Computed values

## Na2CdSn in P63/mmc
GGA-PBE results
atomic volume: 28.3 A^3/atom
observed: volume 27.25 Å³/atom (diffraction)

## Fr2LiOs(CN)6 in Fm-3m
r2SCAN+rVV10 results
atomic volume: 19.0 A^3/atom

## Ca4La2SiTe5 in P-3m1
r2SCAN+rVV10 results
atomic volume: 32.2 A^3/atom

## A15 V3Ga in Pm-3n, no spin
GGA-PBE results
atomic volume: 13.7 A^3/atom

## K2SnSe3 in P-1
r2SCAN+rVV10 results
atomic volume: 32.5 A^3/atom

## Li5CuSe3 in Imm2
r²SCAN results
atomic volume: 17.3 A^3/atom

## ScTiCu4 in F-43m
r²SCAN results
atomic volume: 14.2 A^3/atom

## CuMgI3 in R-3m
r2SCAN+rVV10 results
atomic volume: 31.0 A^3/atom